r2SCAN meta-GGA predicts that Ta$_3$Nb$_2$Pt [Cmmm] has an a-axis lattice constant of 4.612 Å, a b-axis lattice constant of 13.55 Å, a cell parameter along the c axis of 3.338 Å, a calculated density of 14.71 g/cm³ and an average nearest-neighbor distance ⟨d$_{NN}$⟩ of 2.795 Å.
EAM (force field) predicts that FeCo$_9$Pt$_2$ [P3m1] has a lowest optical-branch frequency at the BZ center (negative for an imaginary mode) of 27.70 cm^-1.
DFT (PBEsol) gives ReRh$_5$Ni$_2$ [I4/mmm] an E$_{form}$ of -0.03 eV atom⁻¹.
PET-OMAD-S (machine-learned potential) gives Ag$_2$CdSnSSe$_3$ [Aem2] a V/N of 26.4 Å3/atom.
rev-vdW-DF2 gives sellaite (magnesium difluoride) (+2% biaxial strain parallel to (110)) a computed VBM–CBM gap of 6.87 eV. As measured, unstrained MgF2 (P42/mnm) has an optical gap of 11.8 eV (single crystal).
HSE06 hybrid DFT gives Fr2AsOF5 [I4mm] (at 1.5 GPa) a computed VBM–CBM gap of 5.23 eV.
EAM (force field) gives PtCoCu2Al6 [P3m1] a bulk modulus B$_0$ of 87 GPa.
DFT (PBEsol) gives indium orthotantalate [P2$_1$2$_1$2] a V/N of 12.2 Å3/atom. As measured, InTaO4 (P2/c) has a volume of 11.98 Å³/atom (diffraction).
r2SCAN meta-GGA predicts that Ag$_5$InF$_8$ [C2/m] (remark: doubtful) has a reciprocal of the direction-averaged inverse hole effective mass of 5.822 m_e.
r2SCAN meta-GGA gives Pb$_2$Sn$_2$SeS$_3$ [Cmmm] (+1% axial strain in the [001] direction) a first-shell Se bond distance (max.) of 3.019 Å and a mean lateral strain ε$_{lat}$ of -0.310 %.
PBEsol+DMFT predicts that Rh$_3$Ni$_2$ [R-3m] has a maximum PM-phase persistent d-shell moment of 0.329 μB, a maximum equal-time d-shell moment of 1.312 μB and a quasiparticle mass enhancement factor m*/m$_b$ of 1.741.
r2SCAN meta-GGA predicts that Cu$_2$HgGeSeS$_2$Te [Cm] has a calculated density of 6.107 g/cm³, an average nearest-neighbor distance ⟨d$_{NN}$⟩ of 2.385 Å, an a-axis lattice constant of 8.166 Å, a b-axis lattice constant of 8.110 Å, a cell parameter along the c axis of 6.808 Å and a lattice angle β of the conventional cell of 126.0 °.